{"formula": "Fe2Mn2Al", "sg": "R-3m", "xc": "r2SCAN meta-GGA", "net magnetic moment μ [μ_B/atom]": 2.36}
{"formula": "CsLaO2", "sg": "P63/mmc, no. 194", "xc": "DFT (PBEsol)", "mass per unit volume [g/cm^3]": 6.154, "mean nearest-neighbour distance [Å]": 2.613, "a [Å]": 3.736, "lattice constant c [Å]": 13.56, "avg. NN distance at the La site (6 neighbors) [Å]": 2.451}
{"formula": "K2GeClBr3", "sg": "Immm, no. 71", "xc": "HSE06 hybrid DFT", "formation enthalpy [eV atom⁻¹]": -1.40}
{"formula": "Ba4Si2Se7S", "sg": "Pm, no. 6", "xc": "rev-vdW-DF2", "remark": "doubtful: it includes the strain energy of another functional's geometry", "formation enthalpy [eV atom⁻¹]": -1.52}
{"formula": "ordered Hg0.6Zn0.4Te", "sg": "I-4m2, no. 119", "xc": "Stillinger-Weber (force field)", "average volume per atom [Å³/atom]": 31.5}
{"formula": "ZnBe4Se2Te3", "sg": "I-4m2, no. 119", "xc": "MACE-MPA-0 (machine-learned potential)", "remark": "without LO-TO splitting", "ω_max(Γ) [cm⁻¹]": 524}
{"formula": "C49 TiSi2", "sg": "Cmcm", "observed": "TiSi2 (Fddd): formation enthalpy -170.9 kJ/mol (powder, high-temperature calorimetry)", "xc": "DFT (PBEsol)", "formation enthalpy [eV atom⁻¹]": -0.67}
{"formula": "InPbTe", "sg": "R-3m, no. 166", "xc": "rVV10", "softest optical mode frequency at q = 0 (negative if unstable) [cm⁻¹]": 14.44}